Calculated properties

At the r2SCAN level, Pb2MgTeO6 (R3) shows a mean atomic volume of 12.8 Å^3/atom. Measurements on Pb2MgTeO6 (Fm-3m) find a volume of 12.72 Å³/atom (diffraction).
At the r2SCAN level, orthorhombic TiBH (#63) shows a density of 4.19 g cm⁻³, a decomposition energy ΔEd (compound minus competing phases) of 87 meV per atom, an E_coh of 5.15 eV/atom and a DOS(EF) of 0.19 per eV per atom.
At the r2SCAN+rVV10 level, orthorhombic lanthanum copper magnesium selenide LaCuMgSe3 (#63) shows a ΔHf of -1.51 eV/atom.
According to PBE, LiPdCu (Cmmm) has a magnetic moment of 0.00 Bohr magnetons per atom.
At the r2SCAN level, orthorhombic Ca6GeN2Se (#65) shows a ΔHf of -1.22 eV/atom.
At the r2SCAN level, trigonal K2Si4O9 (#147) shows a ΔHf of -2.84 eV/atom. Measurements on K2Si4O9 (phase not stated) find a formation enthalpy of -1035 kcal/mol (298 K, crystalline, from the elements).
At the HSE06 level, rhombohedral calcium lutetium bismuth oxide Ca2LuBiO6 (#148) shows a theoretical Eg of 3.71 eV.
According to r2SCAN+rVV10, tetragonal lithium gallium bromide LiGaBr4 (#82) has a theoretical Eg of 4.14 eV.
At the r2SCAN level, cubic thorium cobalt hydride ThCoH8 (#225) shows a mean atomic volume of 6.4 Å^3/atom.
At the r2SCAN level, Nb2O5 (Fmm2) (no spin) shows a density of 4.43 g cm⁻³ and an E_coh of 6.74 eV/atom. In the lab, Nb2O5 (phase not stated) shows a density of 4.55 g/cm³ and a cohesive energy of 6.79 eV per atom.
At the r2SCAN level, rhombohedral scandium rhodium hydride ScRh3H3 (#160) (remark: the magnetic order is undecided) shows a largest atom-resolved magnetic moment of 0.11 Bohr magnetons, a magnetic polarization J of 0.07 T, an absolute spin polarisation at the Fermi level of 5 % and a magnetic energy difference ΔE = E_other − EFM (lowest-energy other order) of 2 meV per magnetic atom.
According to r2SCAN, monoclinic potassium sodium lead oxide KNaPb2O3 (#5) has a mean atomic volume of 19.4 Å^3/atom.
At the optB86b-vdW level, TaMoSe (P4/nmm) shows a density of 10.77 g cm⁻³, a decomposition energy ΔEd (compound minus competing phases) of 150 meV per atom and a DOS(EF) of 0.61 per eV per atom.
At the r2SCAN level, tetragonal intermetallic Li5SrIr2 (#123) shows a magnetic moment of 0.00 Bohr magnetons per atom.
According to r2SCAN, rhombohedral intermetallic LiMgCuBe3 (#160) has a room-temperature resistivity of 8.1 micro-ohm cm.
According to PBEsol, Rb2AuTl (Fm-3m) (wavelength: 633, thickness: 10) has a minimum plasma energy over polarizations of 4.45 eV, a second-largest principal plasma energy ħω_p as a fraction of the largest of 1, a width of the transparency window above the lowest plasmon of 0.31 eV, a spectral reflectance at 633 nm of 74 %, a plasmonic quality factor −ε1/ε2 at 633 nm of 3.01 and a CIELAB lightness of 54.
According to r2SCAN+rVV10, for the best-conducting or the mean polarisation, InTe (P63/mmc) has an energy ħω_pl of the lowest plasma resonance (highest-conductivity or mean polarisation) of 14.15 eV.
According to r2SCAN+rVV10, hexagonal intermetallic SrCuAu (#187) has a mean atomic volume of 23.3 Å^3/atom.
At the HSE06 level, Na2HfF6 (P-3m1) shows a theoretical direct gap Eg^dir of 8.63 eV.
According to r2SCAN, Ca2RhH6 (P4/mmm) has a decomposition energy ΔEd (compound minus competing phases) of -3 meV per atom.
At the the free ion's multiplets level, TbSc4S5 (I4/m) shows a theoretical free-ion effective moment per f ion at 300 K of 9.7 Bohr magnetons.
According to r2SCAN+D4, Cu4SI2 (P21) has a magnetic moment of 0.00 Bohr magnetons per atom.
At the r2SCAN level, hexagonal intermetallic Li3Ni2Cu3 (#189) shows a density of 5.45 g cm⁻³, an E_coh of 3.20 eV/atom and a DOS(EF) of 0.457 per eV per atom.
According to r2SCAN, of the electrons alone, rhombohedral BiI3 (R-3) has an optical birefringence of 0.275 and a refr. index of 2.463. Measurements on BiI3 (R-3) find a size of the birefringence of 0.22 (single crystal, at 1200 nm, 295 K, uniaxial negative) and a refractive index of 3.13 (single crystal, at 1000 nm).